{"formula": "TiMg4Cu2O8", "sg": "I4/mmm", "xc": "r²SCAN+rVV10", "current spin polarization along the optimal direction [%]": 0.0, "maximal altermagnetic spin-splitting energy [eV]": 0.00, "mean altermagnetic band splitting [eV]": 0.000}
{"formula": "Pt2Pd3La", "sg": "Imm2", "xc": "r²SCAN", "ρ [g/cm³]": 12.96, "formation energy with respect to competing phases [meV atom⁻¹]": 78, "atomisation energy per atom [eV/atom]": 5.24, "DOS at EF [per eV per atom]": 0.49}
{"formula": "Pd2ZnTl", "sg": "I4/mcm", "xc": "r²SCAN", "V/N [A^3/atom]": 17}
{"formula": "Zr6PbBi", "sg": "F4132", "xc": "r²SCAN", "E_form [eV/atom]": -0.3}
{"formula": "Zr2CaKF11", "sg": "P-1", "xc": "r²SCAN", "V/N [A^3/atom]": 17}
{"formula": "Li9SbAs2", "sg": "R-3m", "xc": "HSE", "calculated smallest direct gap [eV]": 2.21, "ρ [g/cm³]": 2.95, "formation energy with respect to competing phases [meV atom⁻¹]": 97}
{"formula": "lithium indium diselenide", "sg": "R-3m", "xc": "r²SCANh", "E_form [eV/atom]": -1.0}
{"formula": "Rh2CaB2", "sg": "Fddd", "xc": "GGA-PBE", "bulk elastic modulus [GPa]": 152}
{"formula": "BaHF3", "sg": "Pna2_1", "xc": "GGA-PBE", "V/N [A^3/atom]": 17}
{"formula": "silver(III) oxide", "sg": "Fdd2", "case": "NM calculation", "xc": "GGA-PBE", "V/N [A^3/atom]": 13, "observed": "Ag2O3 (Fdd2): volume 12.36 Å³/atom (diffraction)"}
{"formula": "TaRbOF4", "sg": "Immm", "xc": "r²SCAN+rVV10", "E_form [eV/atom]": -3.4}
{"formula": "defect chalcopyrite zinc thiogallate", "xc": "DD-r²SCANH with spin-orbit coupling", "offset of the lowest direct gap above the band gap computed with DD-r²SCANH [eV]": 0.00}
{"formula": "Be6Ni6Hf", "sg": "C2/m", "xc": "r²SCAN", "ρ [g/cm³]": 7.46, "formation energy with respect to competing phases [meV atom⁻¹]": 111, "atomisation energy per atom [eV/atom]": 4.74, "DOS at EF [per eV per atom]": 0.43}
{"formula": "GaHg2CuTe4", "sg": "I-42m", "xc": "r²SCAN+rVV10", "V/N [A^3/atom]": 31}
{"formula": "spinel NiFe2O4", "sg": "Fd-3m", "xc": "r²SCAN+U", "highest magnetic moment on any atom [μ_B]": 4.00, "magnetization [T]": 1.24, "FM stabilisation energy against the most favourable competing order [meV per magnetic atom]": -59, "observed": "ordered moment 4.86 μB (inverse spinel, for Fe, tetrahedral A site, neutron diffraction), saturation magnetisation 0.34 T (spinel, saturation)"}
{"formula": "Ni4Sc3Si4", "sg": "Immm", "xc": "r²SCAN", "shear modulus [GPa]": 101.7, "tensile modulus [GPa]": 249}